Simulation summary

Formula; Space group; Theory; Volume dependence of the magnetic moment, ∂ln m/∂ln V; Hydrostatic bulk modulus [GPa]; measured
Nb6NiRu intermetallic; No. 200; r²SCAN; 10.5; 204; -
CeCoIn5 intermetallic; No. 123; r²SCAN; 2.86; 65.3; bulk modulus = 78.2 GPa (tetragonal HoCoGa5 type, powder, 295 K, high-pressure x-ray diffraction)
iron cobalt boride FeCoB; No. 51; r²SCAN; 0.64; 247; -
YScC; P21/m; r2SCAN+rVV10; 0.55; 68.9; -
V2CoPd; P4/mmm; r²SCAN; 5.85; 169; -
FeIr7 intermetallic; No. 225; r²SCAN; 0.58; 344; -
lanthanum nickel iridium germanide La2Ni4IrGe3; No. 115; r²SCAN; 13.5; 124; -
Fe2NiPt intermetallic; No. 139; r²SCAN; 0.60; 195; -
MnPd4Au intermetallic; No. 65; r²SCAN; 0.27; 165; -
strontium indium oxide Sr3InO; No. 221; r2SCAN+rVV10; 0.62; 44.1; -
Sr8MgIn2 intermetallic; No. 71; r²SCAN; 2.05; 17.5; -
MgCo3Ga2; P4/mmm; r²SCAN; 3.41; 109; -
LaRhAsO; P4/nmm; r²SCAN; 6.93; 93.8; -
Ba5AgSi2; I4/mcm; r²SCAN; 0.52; 21.7; -
NiPtAu2 intermetallic; No. 99; r²SCAN; 1.09; 180; -
ZrCo4Rh intermetallic; No. 216; r²SCAN; 0.62; 203; -